Formula  Symmetry  Case  Method  Remark  Result  experimental value
orthorhombic Cs₃NbO₂S₂  Imm2, orthorhombic  -  PBEsol+U  doubtful  conduction-band effective mass 1.21 m_0  -
CaAg2In  Fm-3m  at 6 GPa  r2SCAN  -  volume per atom 19.8 A^3/atom  -
tetragonal Cu₂GaIn₃  P4̄m2, tetragonal  -  MACE-MPA-0 (machine-learned potential)  -  bulk modulus K 56 GPa  -
orthorhombic HfZn₅  Cmmm, orthorhombic  -  MACE-MPA-0 (machine-learned potential)  -  lowest ω_opt(Γ) (< 0 if imaginary) 81.90 cm⁻¹  -
trigonal In₆P₂As₃Sb  P3m1, trigonal  -  PET-MAD-S 1.6 (machine-learned potential)  -  elastic modulus C44 21.61 GPa; ν (Hill average) 0.302; theoretical Vickers hardness (H_v, empirical model) 3.878 GPa; longitudinal acoustic velocity (polycrystalline average) 4.119 km/s; transverse elastic wave velocity in the polycrystal 2.195 km/s; Debye temperature Θ_D from the average sound velocity 239.1 K  -
Lu2Si2O7  C2/m  at 8 GPa  PBE0-1/3  -  computed minimum direct band gap 8.269 eV  Lu2Si2O7 (C2/m) at ambient pressure: optical gap = 7.15 eV (10 K, exciton peak in synchrotron VUV luminescence excitation)
orthorhombic Ta₃NbW₂Ru₂  Pmm2, orthorhombic  -  vdW-DF-cx  -  DOS near E_F (about ±0.2 eV) 0.453 states/eV per atom  -
cubic MgScIrNi  F4̄3m, cubic  -  LDA  -  volume per atom 14.6 A^3/atom  -
tetragonal Cs₂PtH₄  I4/mmm, tetragonal  -  v2-sregTM  -  conduction-band effective mass 0.55 m_0  -
tetragonal AuGaTe₂  I4̄2d, tetragonal  -  HSE06  -  formation energy from the elements -0.33 eV atom⁻¹  -
orthorhombic Y₂RuNiZn  Imm2, orthorhombic  +2% isotropic strain within the (001) plane  HSE06  -  DOS near E_F (about ±0.2 eV) 0.487 states/eV per atom; strain energy E_s 7.690 meV per atom; direction-averaged in-plane stress σ_ip (positive for tension) 2.894 GPa  -
rhombohedral InGeSb₂  R3̄m, rhombohedral  -  LAK  -  DOS near E_F (about ±0.2 eV) 0.531 states/eV per atom; mean Fermi velocity ⟨v_F⟩ 9.368 10⁵ m/s  -
tetragonal LaCu₂Au  P4/mmm, tetragonal  constrained to the LaPd₂Au lattice  r2SCAN  -  lowest ω_opt(Γ) (< 0 if imaginary) -94.90 cm⁻¹  -
tetragonal Pb₃W₂N₆  I4/mmm, tetragonal  -  PBEsol  without LO-TO splitting  maximum zone-center phonon frequency (no LO-TO splitting) 835 cm⁻¹  -
SnPbGe2CSi3  Pm  -  MACE-MPA-0 (machine-learned potential)  doubtful: it relaxed to a cell whose proportions differ from the given one's by over 8%  Voigt–Reuss–Hill shear modulus 14.44 GPa; Young's modulus (Voigt–Reuss–Hill average) 39.78 GPa; largest normal-mode wavenumber at the simulation cell's Brillouin-zone center 621.7 cm⁻¹; mixing energy relative to SnPbGe₃Si₃ and SnPbC₃Si₃ in the Pm structure 78.66 meV per atom; ν (Hill average) 0.378; longitudinal acoustic velocity (polycrystalline average) 3.705 km/s  -
tetragonal Li₂MgHgAs₂  P4̄m2, tetragonal  -  SOGGA  -  formation energy from the elements -0.49 eV atom⁻¹  -
CuGaTeS  Cc  -  AM05  -  conduction-band effective mass 0.09 m_0  -
tetragonal Cs₂CaH₂F₂  I4/mmm, tetragonal  -  r2SCAN+D3(BJ)  -  lowest ω_opt(Γ) (< 0 if imaginary) 53.05 cm⁻¹; ⟨ε_∞⟩ 2.668; mean long-wavelength refractive index 1.633; optical anisotropy Δn (n_e − n_o) -0.010  -
tetragonal Sr₃Sc₂O₆  I4/mmm, tetragonal  +2.4% isotropic strain within the (001) plane  r2SCAN  without LO-TO splitting  maximum zone-center phonon frequency (no LO-TO splitting) 698 cm⁻¹  -
orthorhombic HfZr₂Ti₃Nb₃Pd₃  Cmm2, orthorhombic  -  r2SCAN+rVV10  -  volume per atom 17.6 A^3/atom  -
Ti2Ni  I4/mmm  -1.2% biaxial strain in the (001) plane  HISS  -  lowest ω_opt(Γ) (< 0 if imaginary) 171.3 cm⁻¹  -
trigonal K₃HCl₂  P3̄m1, trigonal  constrained to the Rb₃HCl₂ lattice  r2SCAN  -  average nearest-neighbor distance ⟨d_NN⟩ 3.204 angstrom; average nearest-neighbor distance at the 6-coordinate K site 3.221 angstrom  -
rhombohedral CuGePS  R3m, rhombohedral  shear strain of +1.12% between the [11̄00] and [112̄0] directions  HSE06  without LO-TO splitting  maximum zone-center phonon frequency (no LO-TO splitting) 426 cm⁻¹  -
SrCdS2O8  R-3  on the lattice of SrMgS2O8  r2SCAN  -  average nearest-neighbor distance ⟨d_NN⟩ 1.645 angstrom; average nearest-neighbor distance at the 6-coordinate Cd site 2.269 angstrom  -
tetragonal MgGa₂Ge₂  I4/mmm, tetragonal  -  r2SCAN+SOC  -  formation energy from the elements 0.18 eV atom⁻¹  -
tetragonal Mg₆LaTi  P4/mmm, tetragonal  -  BLYP  not the ground state  net spin moment 0.13 Bohr magnetons per atom  -
monoclinic Sr₂Ge₄Sb₃As  Cm, monoclinic  -  B3LYP  doubtful  computed E_gap 0.61 eV  -
tetragonal WCoAl₅  P4/mmm, tetragonal  -  optB88-vdW  -  volume per atom 15.3 A^3/atom  -
tetragonal WSi  P4/nmm, tetragonal  +2% strain along [100], no Poisson relaxation  HSE06  -  lowest ω_opt(Γ) (< 0 if imaginary) 169.6 cm⁻¹  -
orthorhombic BaGa₂Te₄  Cccm, orthorhombic  constrained to the SrGa₂Te₄ lattice  r2SCAN  -  lowest ω_opt(Γ) (< 0 if imaginary) 27.77 cm⁻¹  -
2H-Ge  -  -  HSEsol  -  computed minimum direct band gap 0.351 eV  -
cubic TiFeNiAl  F4̄3m, cubic  +3% isotropic strain within the (001) plane  WC  -  net spin moment 0.11 Bohr magnetons per atom  -